At the PET-OMat-S (machine-learned potential) level, tetragonal Cs<sub>2</sub>CdO<sub>2</sub> (space group I4/mmm, #139) shows a K<sub>0</sub> of 20 GPa.
At the DFT-HSE06 level, Ir2ZnSi (space group P4/mmm) shows a K<sub>0</sub> of 234 GPa.
At the DFT-PBEsol level, Sr2AuP (space group Fm-3m) shows a K<sub>0</sub> of 51 GPa.
According to DFT-PBEsol, Al6P2AsSb3 (space group P3m1) has a K<sub>0</sub> of 64 GPa.
According to DFT-PBEsol, W4CuAl5 (space group P4/mmm) has a K<sub>0</sub> of 164 GPa.
At the SevenNet-l3i5 (machine-learned potential) level, orthorhombic LiTlCl<sub>2</sub> (space group Cmcm, #63) shows a K<sub>0</sub> of 22 GPa.
At the DFT-r2SCAN level, ilmenite-type magnesium metagermanate (space group R-3, #148) shows a K<sub>0</sub> of 191 GPa. Experimentally, it has a bulk modulus of 195 GPa (ilmenite).
At the PET-OMat-S (machine-learned potential) level, monoclinic Cd<sub>6</sub>S<sub>3</sub>SeTe<sub>2</sub> (space group C2/m, #12) shows a K<sub>0</sub> of 54 GPa.
According to DFT-PBEsol, Cu4ZnSn (space group F-43m) has a K<sub>0</sub> of 127 GPa.
At the MACE-MPA-0 (machine-learned potential) level, trigonal Zr<sub>3</sub>C<sub>2</sub>N (space group P-3m1, #164) shows a K<sub>0</sub> of 264 GPa.
At the DFT (LDA) level, Ge2SeTe (space group R3m) shows a K<sub>0</sub> of 39 GPa. Experiment gives Ge2SeTe (alloy, R3m) a bulk modulus of 43 GPa (synchrotron powder XRD in a diamond anvil cell).
According to MACE-MPA-0+D3(BJ) (machine-learned potential), monoclinic La<sub>4</sub>C<sub>4</sub>SO<sub>3</sub> (space group Cm, #8) has a K<sub>0</sub> of 75 GPa.
According to DFT-PBEsol, rhombohedral Cd<sub>2</sub>BiSbO<sub>6</sub> (space group R-3, #148) has a K<sub>0</sub> of 120 GPa.
At the PET-OMat-S (machine-learned potential) level, tetragonal Ir<sub>8</sub>PdPt (space group P4/m, #83) shows a K<sub>0</sub> of 303 GPa.
At the vdW-DF2 level, tetragonal AgTlS (space group P4/nmm, #129) shows a K<sub>0</sub> of 27 GPa.
At the PET-OMAD-S (machine-learned potential) level, tetragonal ScHfPtZn (space group P4mm, #99) shows a K<sub>0</sub> of 111 GPa.
According to DFT-PBEsol, tetragonal Na<sub>2</sub>AsH (space group I4mm, #107) has a K<sub>0</sub> of 20 GPa.
At the DFT-r2SCAN level, Na2HgSnSe3S (space group P1) shows a K<sub>0</sub> of 27 GPa.
At the DFT-PBEsol level, Ga4PAsSb2 (space group P3m1) shows a K<sub>0</sub> of 61 GPa.
At the DFT-PBEsol level, orthorhombic Ga<sub>4</sub>InSb<sub>5</sub> (space group Imm2, #44) shows a K<sub>0</sub> of 49 GPa.
At the PET-OMAD-S (machine-learned potential) level, cubic SrCa<sub>3</sub>Ag (space group Pm-3m, #221) shows a K<sub>0</sub> of 23 GPa.
At the DFT-PBEsol level, orthorhombic Zn<sub>3</sub>HgS<sub>3</sub>Se (space group Amm2, #38) shows a K<sub>0</sub> of 70 GPa.
At the DFT-r2SCAN level, orthorhombic TaMo (space group Cmmm, #65) shows a K<sub>0</sub> of 237 GPa.
At the DFT-r2SCAN level, orthorhombic Hf<sub>3</sub>ZrC<sub>4</sub> (space group Pmmm, #47) shows a K<sub>0</sub> of 247 GPa.